EV93 gives Cr₄Mo₂V₃ [P3̄m1, #164] a density of states within about 0.2 eV of the Fermi level of 0.555 states/eV per atom.
GGA-PBEsol predicts that Au₄PtCr₃ [P2/m, #10] has a volume of 15.5 Å³ per atom.
GGA-PBEsol predicts that AuScSr₂O₆ [Fm3̄m, #225] has a static dielectric constant of 32.7.
WC gives MnBa₂TeO₆ [Fm3̄m, #225] a magnetic moment of 0.50 μB per atom.
LDA predicts that Ga₂CuSc [Cmcm, #63] has a volume of 15.1 Å³ per atom.
r²SCAN predicts that Sc₄C₃ [I4̄3d, #220] has a volume of 13.4 Å³ per atom.
r²SCAN gives Al₂Pd₅Y [I4/mmm, #139] a lattice constant a of 4.113 Å, a lattice constant c of 14.88 Å, a density of 8.906 g/cm³, a mean distance to the nearest neighbour of 2.644 Å, a shortest distance from Al to its first shell of neighbours of 2.555 Å and a longest distance from Al to its first shell of neighbours of 2.910 Å. Measurements on Al2Pd5Y (I4/mmm) find a = 4.121, c = 14.822 Å (tetragonal ZrNi2Al5-type, powder, X-ray diffraction).
SevenNet-0 (machine-learned potential) predicts that chromium(II) sulfide (CrS) [P6₃/mmc, #194] (remark: not the ground state) has a bulk modulus of 70 GPa.
MN15-L gives TaRuO₄ [P2/c, #13] a largest spin moment on one atom of 0.903 μB.
r²SCAN predicts that Co₂Au₂TeO₆ [C2/m, #12] ((010) biaxial strain, ε = +3%) (remark: doubtful) has an energy relative to the unstrained cell of 16.36 meV/atom.
GGA-PBEsol predicts that Ni₄CuCo₃ [Cm, #8] has a density of states within about 0.2 eV of the Fermi level of 1.140 states/eV per atom, a spin polarisation near the Fermi level of -71.37 % and a largest spin moment on one atom of 1.722 μB.
HSE06 predicts that 6H-Ta₂SrBa₃O₉ ((0001) biaxial strain, ε = +0.8%) has a calculated smallest direct gap of 5.758 eV, an energy relative to the unstrained cell of 0.707 meV/atom and a mean in-plane stress, positive in tension of 1.390 GPa.
GGA-PBEsol predicts that HgZn6Se7 [R3m] has a lowest optical phonon at the zone centre (negative if imaginary) of 20.03 cm⁻¹.
r²SCAN gives CaSnC2O6 [R-3] (-1.5% biaxial strain in the (0001) plane) a volume of 13.1 Å³ per atom.
optB88-vdW gives anti-La2O3-type magnesium nitride ((112̄0)-plane biaxial strain: +3%, cell clamped out of plane) an electron effective mass of 0.14 electron masses.
SevenNet-0 (machine-learned potential) predicts that Ba2AlBiO6 [Fm-3m] has a shear modulus (Hill average) of 76.63 GPa, a Young's modulus (Hill average) of 190.5 GPa, a Poisson's ratio (Hill average) of 0.243, a longitudinal speed of sound in a polycrystal of 5.617 km/s, a transverse speed of sound in a polycrystal of 3.274 km/s and an elastic Debye temperature of 447.6 K.